Computed values

We ran LDA+SOC on intermetallic VAl3 in I4/mmm (lattice fixed to that of TiAl3) and found that its mean density of states in a window of roughly ±0.2 eV centred on EF is 0.251 states/eV per atom and its mean magnitude of the group velocity on the Fermi surface is 2.006 10⁵ m/s.
We ran PET-MAD-S 1.6 (machine-learned potential) on aluminum gallium phosphide (Al2GaP3) in Imm2 and found that its formation enthalpy is -0.7 eV atom⁻¹.
When HfTiO4 in C2/m is calculated with rev-vdW-DF2, the harmonic mean of the directional hole effective masses is 1.828 mₑ.
We ran MACE-MPA-0 (machine-learned potential) on ScGa3B4O12 in R32 and found that its lowest zone-centre optic mode frequency (negative when imaginary) is 53.99 cm⁻¹.
We ran PET-OMat-S (machine-learned potential) on NaCuS in P4/nmm (on the lattice of NaCuSe) and found that its C44 is 21.17 GPa, its Poisson's ratio (Hill) is 0.221, its isotropic aggregate VP is 3.231 km/s, its shear sound speed (polycrystalline) is 1.933 km/s and its Debye characteristic temperature from elastic data is 238.0 K.
We ran PBEsol on Al2PAs in P3m1 (-4.5% biaxial strain in the (11-20) plane) (remark: without LO-TO splitting) and found that its ω_max(Γ) is 479 cm⁻¹.
We ran WC on GaAl6PAs6 in Imm2 (remark: doubtful: it includes the strain energy of another functional's geometry) and found that its formation enthalpy is -0.5 eV atom⁻¹.
We ran PBE on Pd3Au3Al2 in R-3m and found that its mean density of states in a window of roughly ±0.2 eV centred on EF is 0.355 states/eV per atom.
We ran r2SCAN+rVV10 on α-SnO in P4/nmm (-2.25% isotropic strain within the (001) plane) and found that its mean atomic volume is 16 Å3/atom. Experimentally, unstrained SnO (P4/nmm) has a volume of 17.48 Å³/atom (diffraction).
We ran PET-OMAD-S (machine-learned potential) on nitratine (NaNO3) in R-3c (+0.75% isotropic strain within the (0001) plane) and found that its mean atomic volume is 13 Å3/atom. Measurements on unstrained NaNO3 (R-3c) find a volume of 12.48 Å³/atom (293 K, diffraction).
When ordered HfGe0.5Si0.5O4 in Pm is calculated with PBEsol, the mean atomic volume is 10 Å3/atom.
We ran PBEsol on a sheet of InGaTe2 (remark: without LO-TO splitting) and found that its ω_max(Γ) is 246 cm⁻¹.
When yttrium manganese sulfide (Y2Mn2S7) in Fd-3m is calculated with r2SCAN, the largest on-site spin moment is 3.142 μB.
When barium tin titanium oxide (Ba2SnTiO6) in Fm-3m (ε_[110] = -1%, uniaxial) is calculated with PBEsol (remark: doubtful), the electron effective mass m* is 0.48 mₑ.
When ZrSnSi2O8 in Immm is calculated with r2SCAN, the harmonic mean of the directional hole effective masses is 1.562 mₑ.
We ran PBEsol on vanadium ruthenium niobium oxide (VRuNb2O8) in Immm (+2% isotropic strain within the (001) plane) (remark: doubtful) and found that its net magnetic moment μ is 0.0 Bohr magnetons per atom.
When L12-ordered CuAu3 is calculated with r2SCAN (remark: doubtful), the mean density of states in a window of roughly ±0.2 eV centred on EF is 0.244 states/eV per atom.
When strontium magnesium titanium oxide (SrMgTi2O6) in Fm-3m is calculated with PBEsol, the bulk modulus K is 190 GPa.
When cadmium chloride (CdCl2) in R-3m (ε_[11-20] = -2%, uniaxial) is calculated with PET-OMat-S+D3(BJ) (machine-learned potential), the energy relative to the unstrained structure is 1.405 meV/atom and the uniaxial normal stress (compression negative) is -0.945 GPa.
When Fe2PtNi in Pmmm is calculated with r2SCAN+rVV10 (remark: doubtful: it includes the strain energy of another functional's geometry), the formation enthalpy is -0.2 eV atom⁻¹.
When pyrite-type CoTe2 is calculated with LDA, the mean density of states in a window of roughly ±0.4 eV centred on EF is 0.705 states/eV per atom.
We ran PBEsol on lanthanum lutetium aluminum oxide (LaLuAl2O6) in Imm2 and found that its cell length a is 5.282 Å, its cell length b is 7.454 Å, its lattice parameter c is 5.287 Å, its density is 7.399 g/cm3, its mean nearest-neighbour distance is 1.973 Å and its minimum first-shell coordination distance d_min of La is 2.321 Å.
We ran r2SCAN on Ta3VO10 in Amm2 (+1.6% biaxial strain in the (001) plane) and found that its longest Ta–X distance (X = first-shell neighbor) is 2.034 Å and its out-of-plane strain ε⊥ for the (001) orientation is -1.010 %.
When InBAs2 in R3m is calculated with LDA, the mean density of states in a window of roughly ±0.2 eV centred on EF is 0.123 states/eV per atom.